At the HSE06 level, KI3Cl2 in C2 shows a calculated minimum vertical gap between the valence and conduction bands of 2.86 eV. At the HSE06 level, CsGeVO4 in P3m1 shows a calculated minimum vertical gap between the valence and conduction bands of 3.75 eV. According to HSE06, MgAsSe2I in C2/m has a calculated minimum vertical gap between the valence and conduction bands of 1.44 eV. According to HSE06, orthorhombic Ca2Sn has a calculated minimum vertical gap between the valence and conduction bands of 0.27 eV. In the lab, Ca2Sn (Pnma) shows a band gap of 0.9 eV (298 K, from conductivity slope or optical absorption edge, not stated which). According to HSE06, Ca3SnS4 in Pmmm has a calculated minimum vertical gap between the valence and conduction bands of 2.04 eV, a crystallographic density Dx of 3.21 g/cm^3 and a signed distance to the hull of all other phases (positive above) of 39 meV per atom. According to r2SCAN, NbO(PO4) in P4/n has a calculated minimum vertical gap between the valence and conduction bands of 4.03 eV. According to HSE06, NaAcTe2 in R-3m has a calculated minimum vertical gap between the valence and conduction bands of 3.01 eV, a crystallographic density Dx of 5.65 g/cm^3 and a signed distance to the hull of all other phases (positive above) of -22 meV per atom. According to HSE06, Cs5(N3)Cl4 in P4/mmm has a calculated minimum vertical gap between the valence and conduction bands of 5.33 eV. According to HSE06, RuPSe in P21/c has a calculated minimum vertical gap between the valence and conduction bands of 2.18 eV. At the HSE06 level, GaCl3 in C2/m shows a calculated minimum vertical gap between the valence and conduction bands of 5.46 eV. At the HSE06 level, ordered TlBr0.5Cl0.5 in Fm-3m shows a calculated minimum vertical gap between the valence and conduction bands of 2.52 eV and a calculated band gap including spin-orbit coupling of 1.93 eV. At the r2SCAN level, Pb2UO5 in C2/c shows a calculated minimum vertical gap between the valence and conduction bands of 1.87 eV. According to HSE06, K2NbO3(OH) in P1 has a calculated minimum vertical gap between the valence and conduction bands of 3.83 eV. At the r2SCAN level, Ta2H7SiAs3O18 in P1 shows a calculated minimum vertical gap between the valence and conduction bands of 4.65 eV. According to HSE06, KGe2SiP3 in Pmc21 has a calculated minimum vertical gap between the valence and conduction bands of 2.20 eV. At the HSE06 level, β-LiAsSe2 shows a calculated minimum vertical gap between the valence and conduction bands of 1.35 eV. As measured, it has a band gap of 1.11 eV (powder). At the HSE06+D3 level, Hg2HfCl6 in C2/m shows a calculated minimum vertical gap between the valence and conduction bands of 3.30 eV, a crystallographic density Dx of 4.99 g/cm^3 and a signed distance to the hull of all other phases (positive above) of 37 meV per atom. At the r²SCAN+rVV10 level, tetragonal Ag2HgI4 shows a calculated minimum vertical gap between the valence and conduction bands of 1.54 eV. In the lab, Ag2HgI4 (I-4) shows a band gap of 2.45 eV (nanostructure, diffuse reflectance). According to HSE06, SrCO3 in R3m has a calculated minimum vertical gap between the valence and conduction bands of 6.58 eV. At the r2SCAN level, Ca2ScAsO6 in I4/m shows a calculated minimum vertical gap between the valence and conduction bands of 4.02 eV. According to HSE06, ordered MnSe0.5S0.5 in P63/mmc has a calculated minimum vertical gap between the valence and conduction bands of 2.96 eV. According to HSE06, LiMgH3 in R3c has a calculated minimum vertical gap between the valence and conduction bands of 5.45 eV. According to HSE06, Tl2PdSe2 in Pbam has a calculated minimum vertical gap between the valence and conduction bands of 0.84 eV. At the r2SCAN level, Na6H2TeS in Fm-3m shows a calculated minimum vertical gap between the valence and conduction bands of 3.52 eV.